Simulation summary

Task: estimate the PBEsol result for Rb2Na2ThO4 (C2/m) (remark: without LO-TO splitting).
Answer: highest zone-center phonon 515 cm⁻¹

Task: estimate the r²SCAN result for 8H-SiC (P63mc) (at 4 GPa) (remark: without LO-TO splitting).
Answer: highest zone-center phonon 983 cm⁻¹
In experiments on SiC (3C (zinc blende), F-43m) at ambient pressure, the highest zone-centre phonon is 797.5 cm⁻¹ (292 K, FTIR reflectance).